ScRhH₆ [R-3m]
functional: PET-OMat-S (machine-learned potential)
C44: 15.73 GPa
ν_VRH: 0.280
speed of sound (longitudinal, polycrystalline): 5.593 km s⁻¹
aggregate shear-wave velocity VS: 3.093 km s⁻¹
Debye temperature (elastic): 527.2 K

rosiaite-type nickel antimonate
functional: PBEsol
C44: 59.15 GPa
largest atomic spin magnetic moment: 1.608 μ_B
ν_VRH: 0.299
speed of sound (longitudinal, polycrystalline): 6.065 km s⁻¹
aggregate shear-wave velocity VS: 3.250 km s⁻¹
Debye temperature (elastic): 481.3 K
measured: NiSb2O6 (P42/mnm): ordered moment = 1.6 μB (for Ni, 1.5 K, neutron powder diffraction)